DFT (LDA) gives SrCu2Sb2 (P4/nmm) a DOS within ~0.2 eV of EF of 0.308 states/eV per atom. DFT-PBEsol predicts that monoclinic ordered Ge0.625Si0.375 (Cm, monoclinic) (+1.5% uniaxial strain along [100]) has a distance from silicon to the furthest atom in its first coordination sphere of 2.431 Å and an average strain perpendicular to the loading direction of -0.260 %. HSEsol predicts that HfTi3O8 (C222) (+3% biaxial strain in the (100) plane) has a calculated smallest direct gap of 3.736 eV. DFT-PBEsol predicts that tetragonal La2ScAlO6 (I4/m, tetragonal) has a volume per atom of 12 Å³/atom. PBE+D3(BJ) gives rhombohedral PbMnI4 (R-3m, rhombohedral) (-0.5% biaxial strain in the (0001) plane) a (0001) out-of-plane strain of 0.353 %. DFT (LDA) gives cubic Rb4WS4 (P-43m, cubic) a calculated energy gap of 0.0 eV. r²SCAN+rVV10 gives a 2D slab of TiVS4 (on the lattice of HfVS4) an E_vac − EF of 6.3 eV. When BaTiO3 (R3m) is measured, the volume is 12.83 Å³/atom (diffraction). DFT-PBE predicts that hexagonal barium titanate (P63/mmc, hexagonal) has a volume per atom of 15 Å³/atom. PET-OMat-S (machine-learned potential) gives Si5C3 (P-43m) (-3% biaxial strain in the (001) plane) a total energy per atom referenced to zero strain of 23.09 meV/atom and an average in-plane stress (tensile positive) of -10.11 GPa. SevenNet-0+D3(BJ) (machine-learned potential) predicts that monoclinic HfSn3S3Se5 (Pm, monoclinic) (-2.25% biaxial strain in the (001) plane, other dimensions held) has a total energy per atom referenced to zero strain of 9.848 meV/atom and an average in-plane stress (tensile positive) of -3.068 GPa. DFT-PBE gives orthorhombic Ni3AgCu2Sn2 (Cmmm, orthorhombic) (-0.8% biaxial strain in the (100) plane) (remark: doubtful) a DOS within ~0.4 eV of EF of 0.510 states/eV per atom. DFT-PBE gives hexagonal LaCu3Sn2 (P6/mmm, hexagonal) a volume per atom of 20 Å³/atom.